DFT results

1. Ni2SiO4 (space group Fd-3m), temperature: 300: r²SCAN+U four-phonon contribution to the total scattering rate of heat-carrying phonons at 300 K (BTE, r2SCAN+U) 3.0 %, mean free path at which the normalized cumulative κph reaches 0.5 at 300 K in r²SCAN+U BTE calculations 128.1 nm, Δκ_lat/κ_lat on full isotopic enrichment of every element (r2SCAN+U, 300 K) 2.7 %
2. AlZn (space group R-3m): r²SCAN, for the best-conducting or the mean polarisation energy of the lowest-lying plasmon mode for the most conducting or the mean polarization 14.29 eV
3. rock-salt ytterbium monoxide: DFT-r2SCAN volume 13.6 Å³ per atom [measured: volume = 14.35 Å³/atom (diffraction)]
4. ZrCl2 (space group P63/mmc): HSE06+D3 volume 20.4 Å³ per atom [measured: ZrCl2 (R3m): volume = 21.33 Å³/atom (diffraction)]